First-principles data

Sr₂H₂ClBr [P4mm, tetragonal] by HSE06 => calculated band gap 5.0 eV
ScInGaN3 [Imm2], +1.2% biaxial strain in the (001) plane by B3LYP => calculated band gap 2.7 eV
La₂LuAl₃O₉ [Cmmm, orthorhombic] by PBE => density 7.040 g/cm³, mean distance to the nearest neighbour 2.024 Å, lattice constant a 5.328 Å, lattice constant b 15.95 Å, lattice constant c 3.762 Å, mean distance from the Lu site to its 12 nearest neighbours 2.623 Å
ordered W₀.₅Mo₀.₅Se₂ [Pmma, orthorhombic], ε_biax = -0.5% in the (001) plane by PBE+D3(BJ) => longest distance from Mo to its first shell of neighbours 2.533 Å, strain normal to the (001) plane 0.135 %
ordered Hf₀.₅Zr₀.₅Se₂ [I-4m2, tetragonal] by PBEsol (remark: without LO-TO splitting) => highest zone-center phonon frequency 205 cm-1
ordered In₀.₇₅Ga₀.₂₅N [P-43m, cubic] by MACE-MPA-0 (machine-learned potential) => formation energy -0.1 eV/atom
Fe6Co6PtNi [P4mm], at 8 GPa by r2SCAN => density of states within about 0.4 eV of the Fermi level 0.549 states/eV per atom, spin polarisation near the Fermi level -52.73 %, largest spin moment on one atom 3.063 μB
GeS, 2D form by PBE => calculated smallest direct gap 1.878 eV
GeSnO4 [Cmmm], +3% uniaxial strain along [010] by HSE06@PBE => calculated band gap 2.6 eV
B1 CaTe by PBE => volume 33 Å³/atom; vs measured: volume = 31.93 Å³/atom (diffraction)
Ca₃LaTaAl₃O₁₂ [Amm2, orthorhombic] by PW91 => density of states within about 0.4 eV of the Fermi level 0.244 states/eV per atom
B32 LiZn by PET-OMAD-S (machine-learned potential) (remark: without LO-TO splitting) => highest zone-center phonon frequency 411 cm-1